DFT results

Q: What does PBEsol give for B2 AuTi (at 7.5 gigapascals)?
A: The mean atomic volume is 16.0 A^3/atom.
When AuTi (Pm-3m) at ambient pressure is measured, the volume is 17.23 Å³/atom (diffraction).